formula	symmetry	case	functional	remark	result	lab value
triclinic BaCrP2O7	P-1, No. 2	point defect Ba_i^{×}, 44-atom cell	HSE12s	-	calculated max. energy gap near EF 2.551 eV; calculated energy separation between the highest filled and lowest empty states 2.551 eV; total spin magnetic moment of the cell 18 Bohr magnetons; max. atomic spin moment ms 4.045 Bohr magnetons	-
orthorhombic Na2HgBr4	Cmmm, No. 65	point defect Hg_Na^{×}, 28-atom cell	r²SCAN+D3(BJ)-ATM	-	calculated max. energy gap near EF 1.622 eV; calculated energy separation between the highest filled and lowest empty states 0.198 eV	-
tetragonal Ga5Al2As7	I-4m2, No. 119	point defect V_Al^{×}, 28-atom cell	vdW-DF2	-	calculated max. energy gap near EF 0.384 eV; calculated energy separation between the highest filled and lowest empty states 0.000 eV	-
rhombohedral In3GaSe4	R3m, No. 160	point defect V_Ga^{×}, 32-atom cell	HSE06+D3(BJ)	-	calculated max. energy gap near EF 0.327 eV; calculated energy separation between the highest filled and lowest empty states 0.000 eV	-
orthorhombic Bi2Al4O9	Pbam, No. 55	point defect S_O (site 2 of 4), 1 in 18	B3LYP	-	calculated max. energy gap near EF 4.045 eV; calculated energy separation between the highest filled and lowest empty states 4.045 eV	-
1T-titanium disulfide	-	point defect Ca_Ti, 1 in 9	r²SCAN+rVV10	-	calculated max. energy gap near EF 0.334 eV; calculated energy separation between the highest filled and lowest empty states 0.000 eV	TiS2 (P-3m1): band gap 0.3 eV (give or take 0.1, an indirect gap, at an unstated temperature, by angle-resolved photoemission, on a nearly stoichiometric sample)
rhombohedral MgCd5ZnTe7	R3m, No. 160	-	HSE12s	-	calculated max. energy gap near EF 1.715 eV; calculated energy separation between the highest filled and lowest empty states 1.715 eV	-
LiNbO3-type zinc metatitanate	-	point defect Ag_Zn, 25% Ag	r²SCAN	-	calculated max. energy gap near EF 2.313 eV; calculated energy separation between the highest filled and lowest empty states 0.000 eV	undoped ZnTiO3 (R-3): band gap 3.06 eV
PbHgSSe	P3m1	-	HSE06	-	calculated max. energy gap near EF 1.431 eV; calculated energy separation between the highest filled and lowest empty states 1.431 eV	-
orthorhombic Sc₂S₃	Fddd, no. 70	substitutional Na on the Sc site (site 1 of 2), substitution level 1/16	r²SCAN	doubtful: the moment doesn't fit the electron count, so bands are partly filled on this k-mesh	calculated max. energy gap near EF 1.361 eV; calculated energy separation between the highest filled and lowest empty states 0.000 eV	undoped Sc2S3 (Fddd): band gap 2.53 eV (powder, diffuse reflection spectroscopy)
fergusonite lutetium niobate	-	point defect Br_O (4-fold site), 1 in 16	HISS	-	calculated max. energy gap near EF 2.931 eV; calculated energy separation between the highest filled and lowest empty states 2.634 eV; total spin magnetic moment of the cell 1 Bohr magnetons; max. atomic spin moment ms 0.498 Bohr magnetons	-
Cs2Fe2TeI7	P1	middle pair	HSE06	not the ground state; doubtful: the run may have ended in a false, metastable or unconverged electronic or spin state	calculated max. energy gap near EF 0.973 eV; calculated energy separation between the highest filled and lowest empty states 0.973 eV; total spin magnetic moment of the cell 18 Bohr magnetons; max. atomic spin moment ms 3.902 Bohr magnetons	-
tetragonal tribarium silicate	I4/mcm, No. 140	point defect Ir_Si, 1 in 4	HSE06	-	calculated max. energy gap near EF 1.829 eV; calculated energy separation between the highest filled and lowest empty states 1.829 eV; total spin magnetic moment of the cell 1 Bohr magnetons; max. atomic spin moment ms 0.426 Bohr magnetons	-
triclinic Pb3Cd4S5Se2	P1, No. 1	-	r²SCAN0	-	calculated max. energy gap near EF 2.158 eV; calculated energy separation between the highest filled and lowest empty states 2.158 eV	-
monoclinic ordered Rb1.5K0.5AgP	Pm	neutral antisite K on the Rb sublattice (site 1 of 3), supercell of 32 atoms	HISS	-	calculated max. energy gap near EF 1.975 eV; calculated energy separation between the highest filled and lowest empty states 1.975 eV	-
rhombohedral Cd7Se5Te2	R3m, No. 160	-	r²SCAN	-	calculated max. energy gap near EF 0.527 eV; calculated energy separation between the highest filled and lowest empty states 0.527 eV	-